Calculated properties

DFT-r2SCAN run on NbS2, Te_S defect in a sheet, 1-in-24 replacement finished: average DOS within approximately ±0.4 eV of the Fermi level = 0.271 states/eV per atom
DFT-PBE run on wurtzite CdS (P63mc, no. 186), (10-10) facet, 10.7 Å thick film finished: VBM depth below vacuum = 5.91 eV [observed: CdS (P63mc): ionisation energy 7.26 eV (photoemission)]
DFT (LDA) run on Fe2CoPd (P4/mmm, no. 123), (110) facet, 5.8 Å thick film (remark: doubtful: it includes the strain energy of another functional's geometry) finished: surface formation energy = 2.69 J m⁻²
revPBE+D3(BJ) run on GaSe, two-dimensional (2D) nanosheet, biaxially strained in-plane by -0.8% finished: VBM depth below vacuum = 5.78 eV